First-principles data

At the LAK level, Hf<sub>2</sub>Zr<sub>2</sub>CN<sub>2</sub> [No. 3] (periodic 2/2 multilayer) (remark: doubtful: it includes the strain energy of another functional's geometry) shows a formation enthalpy of -1.3 eV atom⁻¹.
At the PET-OMat-S (machine-learned potential) level, In<sub>2</sub>BrCl [No. 47] (periodic 3/3 multilayer) shows an average volume per atom of 36 Å³/atom.
According to HSE06 hybrid DFT, MgAl<sub>2</sub>Se<sub>4</sub> [No. 82] has an a-axis lattice constant of 5.773 angstrom, a c of 10.73 angstrom, a ρ of 3.660 g/cm^3, a mean nearest-neighbour distance of 2.422 angstrom and a mean bond length at the Se site for 3-fold coordination of 2.459 angstrom.
According to LAK, Ge4SeSTe2 [Pm, monoclinic] (superlattice with 1/1 periodicity) (remark: doubtful: the gap is so narrow that the bands may be inverted) has an electron band mass of 0.22 m0.
At the DFT-LDA level, FePtAuCu [No. 119] shows a formation enthalpy of 0.0 eV atom⁻¹.
According to HSE06 hybrid DFT, Ti<sub>6</sub>HfAl [No. 187] (periodic 1/1 multilayer) (remark: doubtful: it includes the strain energy of another functional's geometry) has a formation enthalpy of -0.1 eV atom⁻¹.
At the optB88-vdW level, LaIrPdSb2 [P4/nmm] shows a mean density of states in a window of roughly ±0.4 eV centred on E<sub>F</sub> of 0.443 states/eV per atom.
According to GGA-PBEsol, CaCoAuSiGe [No. 115] (periodic 2/2 multilayer) has a total magnetic moment per atom of 0.2 μB/atom.
According to rev-vdW-DF2, 3R-NbS<sub>2</sub> has a compression modulus of 54 GPa. Experimentally, NbS2 (R3m) has a bulk modulus of 57 GPa (3-layer polytype, powder X-ray diffraction in a diamond anvil cell to 14 GPa).
According to M11-L, HfTiSeTe<sub>3</sub> [No. 6] has a mean density of states in a window of roughly ±0.4 eV centred on E<sub>F</sub> of 0.377 states/eV per atom.
At the HSE06 hybrid DFT level, Sr<sub>2</sub>MnZnO<sub>2</sub>SeS [No. 156] (periodic 2/2 multilayer) shows a calculated band-gap energy of 2.0 eV.
At the LAK level, V2RuPt [Pmmm] (1 + 1 superlattice) shows an average volume per atom of 14 Å³/atom.
According to GGA-PBEsol, KGaOTe [No. 25] (remark: doubtful: the k-mesh, or the interpolation on it, may be too coarse) has a mean density of states in a window of roughly ±0.4 eV centred on E<sub>F</sub> of 0.177 states/eV per atom.
According to GGA-PBEsol, AlGaN<sub>2</sub> [No. 156] (periodic 3/3 multilayer) has an average volume per atom of 11 Å³/atom.
At the PBEsol+DMFT level, cubic Laves phase TiCo<sub>2</sub> shows a calculated band-gap energy of 0.0 eV.
At the RPA@PBEsol level, TaMo<sub>2</sub> [No. 227] (remark: doubtful: it includes the strain energy of another functional's geometry) shows a formation enthalpy of 0.1 eV atom⁻¹.
According to r2SCAN meta-GGA, TaNbFe<sub>4</sub>Pt<sub>2</sub> [No. 123] (periodic 1/1 multilayer) has a calculated band-gap energy of 0.0 eV.
At the GGA-PBEsol level, ZrTaV2GeSi [P4mm] (1 + 1 superlattice) shows a formation enthalpy of -0.6 eV atom⁻¹.
According to r2SCAN meta-GGA, RhPtAg [No. 10] (periodic 1/1 multilayer) has a compression modulus of 199 GPa.
According to GGA-PBEsol, PtMg<sub>3</sub> [No. 221] has a mean density of states in a window of roughly ±0.4 eV centred on E<sub>F</sub> of 0.343 states/eV per atom, a G<sub>VRH</sub> of 39.31 GPa, a Young's modulus (Voigt–Reuss–Hill average) of 101.3 GPa, an elastic stiffness c11 of 107.1 GPa, an elastic stiffness c12 of 66.03 GPa and an elastic stiffness c44 of 60.58 GPa.
According to WC, Zr2WSi2 [P4/mbm] has a mean density of states in a window of roughly ±0.4 eV centred on E<sub>F</sub> of 0.387 states/eV per atom.
According to HSE06 hybrid DFT, IrSnS [No. 14] has a harmonic mean of the directional hole effective masses of 0.370 m0.
At the MACE-MPA-0 (machine-learned potential) level, Hf<sub>2</sub>Ti<sub>2</sub>PdCu [No. 35] (periodic 2/2 multilayer) shows a G<sub>VRH</sub> of 39.42 GPa, a Young's modulus (Voigt–Reuss–Hill average) of 106.8 GPa, a ν<sub>VRH</sub> of 0.354, a polycrystalline longitudinal sound velocity of 4.215 km s⁻¹, a S-wave velocity of the polycrystalline material of 2.003 km s⁻¹ and a Debye temperature (elastic) of 258.2 K.
At the r2SCAN+rVV10 level, BaNiS<sub>3</sub> [No. 194] shows a calculated band-gap energy of 0.0 eV.
At the r2SCAN meta-GGA level, YbPtPb<sub>2</sub> [No. 123] shows an average volume per atom of 23 Å³/atom.
At the r2SCAN meta-GGA level, PdPtIn<sub>3</sub>Ga [No. 28] (periodic 2/2 multilayer) (remark: doubtful) shows a mean density of states in a window of roughly ±0.4 eV centred on E<sub>F</sub> of 0.359 states/eV per atom.
According to HSE06 hybrid DFT, Mg<sub>2</sub>Hg<sub>4</sub>S<sub>4</sub>TeSe [No. 8] has a ρ of 6.085 g/cm^3, a mean nearest-neighbour distance of 2.526 angstrom, an a-axis lattice constant of 7.349 angstrom, a cell parameter along the b axis of 12.68 angstrom, a c of 7.348 angstrom and a lattice parameter β (conventional cell) of 109.0 °.
At the GW (G0W0 from r2SCAN) level, Ir2Sn2SeS [P-1] (4 + 4 superlattice) shows a calculated band-gap energy of 1.1 eV.
According to DFT-LDA, CoN [F-43m] (remark: doubtful: it includes the strain energy of another functional's geometry) has a formation enthalpy of -0.4 eV atom⁻¹.
At the GGA-PBEsol level, TaNbGa [No. 107] (remark: doubtful: two programs disagree under PBEsol) shows an extinction coefficient k at 589 nm of 2.795.
At the MACE-MPA-0 (machine-learned potential) level, LaZrCo<sub>2</sub>Si<sub>2</sub> [No. 164] shows a G<sub>VRH</sub> of 59.30 GPa, a Young's modulus (Voigt–Reuss–Hill average) of 152.0 GPa, an elastic stiffness c11 of 226.3 GPa, an elastic stiffness c12 of 95.83 GPa, an elastic stiffness c13 of 55.09 GPa and an elastic stiffness c33 of 192.7 GPa.
At the HLE17 level, Cu2CdGeSe2S2 [Fmm2] (1 + 1 superlattice) shows an electron band mass of 0.16 m0.